Simulation summary

- NaCl-type strontium oxide, uniaxial strain ε = -1.6% along [111]: GGA-PBEsol atomic volume 16.8 Å³/atom [measured: unstrained SrO (Fm-3m): volume 17.18 Å³/atom (diffraction)]
- Ag2ZnSnS3Se [Cm]: LDA+SOC (remark: doubtful: it includes the strain energy of another functional's geometry) formation energy -0.37 eV/atom
- CdBiSbF8 [Cm]: LDA m_e* 1.18 m₀
- Cu2PSr [I-4m2]: HSE DOS within ~0.2 eV of E_F 0.417 states/eV per atom, mean Fermi velocity ⟨v_F⟩ 4.494 10⁵ m/s